Calculated properties

V2Mn3CoPb2 (R3m) by HSE12s (remark: doubtful) → computed smallest direct gap 1.119 eV
C₈H₆N₂O₂S₄ (No. 2), P = 6 GPa by r2SCAN+rVV10 → computed smallest direct gap 0.770 eV
Bi₂Ge₂S₅, two-dimensional (2D) nanosheet, in the unit cell of Ge₂Bi₂Se₅ by revTPSS → computed smallest direct gap 0.782 eV
C₆H₁₆O₄P₂ (No. 2), P = 2 GPa by rVV10 → computed smallest direct gap 3.994 eV
As₂AuNa₅ (No. 166) by DFT (r2SCAN) → computed smallest direct gap 1.247 eV
hexagonal disodium carbonate by DFT (PBEsol) → computed smallest direct gap 3.205 eV
PbF4 (I-43m), at 2 GPa by HSE06+D3(BJ) → computed smallest direct gap 1.780 eV
Al₃Ga₃S₆Se₂Te (No. 8), under biaxial strain of +3% in the (001) plane by hybrid DFT (HSE06) → computed smallest direct gap 1.655 eV, hole effective mass (harmonic mean over directions) 0.873 m₀, strain energy 9.846 meV atom⁻¹, mean in-plane normal stress in the tension-positive convention 2.229 GPa
HgNaS (No. 12), in the unit cell of NaHgSe by DSH → computed smallest direct gap 3.005 eV
1T-stannic selenide by hybrid DFT (HSE06) → computed smallest direct gap 1.843 eV; vs expt.: smallest direct gap 1.62 eV (CdI2 type, single crystal, 300 K, forbidden direct transitions, optical absorption edge)
SnPtSSe3 (Pm) by optB88-vdW → computed smallest direct gap 0.836 eV
Ba₃O₆Sn₂Sr (No. 164) by DD-RSH-CAM+SOC → computed smallest direct gap 3.711 eV
CdCu₂S₂Se₂Si (No. 5), shear strain of +2.25% between the [100] and [010] directions by PBE0 → computed smallest direct gap 2.551 eV
Co₄S₃Sb₄Se (No. 146), in the unit cell of Ir₄Sb₄SeS₃ by DFT (PBEsol) → computed smallest direct gap 0.628 eV
C3H6N8 (P-1), at 0.5 GPa by HSEsol → computed smallest direct gap 5.218 eV
Ag₂SSe₃SiZn (No. 8), under biaxial strain of +2.4% in the (001) plane by B3LYP → computed smallest direct gap 2.128 eV
Mo₂Se₃Te₅W₂ (No. 8) by B3PW91 → computed smallest direct gap 1.884 eV
CdGeLi₂Se₃Te (No. 8) by hybrid DFT (HSE06) → computed smallest direct gap 1.971 eV
PbCuSbTe3 (P21/m) by hybrid DFT (HSE06) → computed smallest direct gap 1.048 eV
In₃N₇Sc₄ (No. 139), I4/mmm ordering, 38% unlike pairs by TPSS → computed smallest direct gap 0.621 eV
AgAuK₂S₂ (No. 12) by DFT (PBEsol) → computed smallest direct gap 2.308 eV
In₂Se₅ (No. 9), uniaxial [100] strain of -2% by r2SCANh → computed smallest direct gap 2.140 eV
Sc5In2N7 (C2/m), C2/m order with 38% unlike pairs by r2SCAN+rVV10 → computed smallest direct gap 1.553 eV
Al₂In₃P₅ (No. 160), under biaxial strain of -1% in the (112̄0) plane by hybrid DFT (HSE06) → computed smallest direct gap 2.095 eV; vs expt.: Al2In3P5 (alloy, P63mc): band gap 2.23 eV (nanostructure, 300 K, photoluminescence)
Lu₂Si₂O₇ (lutetium disilicate) (No. 12) by hybrid DFT (HSE06) → computed smallest direct gap 6.523 eV; vs expt.: optical gap 7.15 eV (10 K, exciton peak in synchrotron VUV luminescence excitation)
KSbSr (No. 194) by hybrid DFT (HSE06) → computed smallest direct gap 1.040 eV, hole effective mass (harmonic mean over directions) 0.176 m₀
BiLu₃O₆ (No. 148) by RS-DDH → computed smallest direct gap 4.264 eV
NbO₅V (No. 129) by hybrid DFT (HSE06) → computed smallest direct gap 3.133 eV
C5H3I2N (Fmm2), +0.75% uniaxial strain along [100] by HSE06+D3 → computed smallest direct gap 4.538 eV, strain energy -0.011 meV atom⁻¹, uniaxial normal stress (compression negative) 0.082 GPa
I₄KSb (No. 12), under biaxial strain of +1.5% in the (100) plane by evGW0@r2SCAN → computed smallest direct gap 2.901 eV
In7P4As3 (R3m), R3m order with 29% unlike pairs by DFT (PBEsol) (remark: doubtful: the gap is so narrow that the bands may be crossed or inverted) → computed smallest direct gap 0.015 eV
KLaTi2O6 (P4/mmm) by DFT (r2SCAN) → computed smallest direct gap 2.506 eV